According to rMS-RPBEl, Ba₃OsSb₂O₆ (space group P3̄m1) has a calculated Eg of 0.00 eV.
According to PBEsol+SOC, L10 CoPt (space group P4/mmm) (+4.5% biaxial strain in the (001) plane) has a magnetic moment of 1.14 Bohr magnetons per atom. As measured, unstrained CoPt (P4/mmm) has a net moment of 1.2 μB/atom.
According to r2SCAN meta-GGA, CeCu2Pb2 (space group I4/mmm) has a spin polarization around the Fermi energy of 53.29 % and a largest on-site spin moment of 1.061 μB.
At the PET-OMAD-S (machine-learned potential) level, ZnPb₃S₄ (space group R3̄m) (remark: without LO-TO splitting) shows a top zone-centre optical mode of 257 cm-1.